We ran B1WC on Au2HgSiS3Se (Cm) and found that its calculated smallest valence-to-conduction band gap at the same k-point is 1.444 eV.
When rutile SnO2 (P42/mnm) (-1.2% biaxial strain in the (100) plane) is calculated with LDA, the calculated smallest valence-to-conduction band gap at the same k-point is 1.175 eV. Measurements on unstrained SnO2 (rutile, P42/mnm) find a band gap of 3.5 eV.
When silver aluminate (I-42d, No. 122) is calculated with r2SCAN, the calculated smallest valence-to-conduction band gap at the same k-point is 1.391 eV.
When BaYCuSe3 (Cmcm) (-2% biaxial strain in the (001) plane) is calculated with HSE06, the calculated smallest valence-to-conduction band gap at the same k-point is 2.050 eV.
When ilmenite-type magnesium metagermanate (-3% biaxial strain in the (10-10) plane) is calculated with mBJ, the calculated smallest valence-to-conduction band gap at the same k-point is 6.404 eV. In the lab, unstrained MgGeO3 (Pbca) shows an optical gap of 5.68 eV (polycrystal, 295 K, diffuse reflectance).
We ran HSE06 on CdCu2S2SiTe2 (C2, No. 5) (+2% uniaxial strain along [001], other dimensions held) and found that its calculated smallest valence-to-conduction band gap at the same k-point is 1.568 eV, its E(ε) − E(0) is 2.415 meV/atom and its stress along the uniaxial loading direction (positive for tension) is 1.627 GPa.
We ran HSE12 on F3Mg3N (Pm-3m, No. 221) and found that its calculated smallest valence-to-conduction band gap at the same k-point is 5.878 eV.
When monoclinic aluminum niobate (-1% biaxial strain in the (001) plane) is calculated with revPBE0, the calculated smallest valence-to-conduction band gap at the same k-point is 6.161 eV.
When ordered Sn0.125Si0.875 (I-42m, No. 121) (at 1 GPa) is calculated with PBEsol, the calculated smallest valence-to-conduction band gap at the same k-point is 0.484 eV.
We ran MN15 on SeTe2 (R3m, No. 160) (-2.4% biaxial strain in the (0001) plane) and found that its calculated smallest valence-to-conduction band gap at the same k-point is 2.068 eV.
When In2N5Sc2Y (R-3m, No. 166) is calculated with AM05, the calculated smallest valence-to-conduction band gap at the same k-point is 1.716 eV.
We ran sX-LDA on GeHfO7SiSn (P1, No. 1) (-3.6% uniaxial strain along [001]) and found that its calculated smallest valence-to-conduction band gap at the same k-point is 3.857 eV.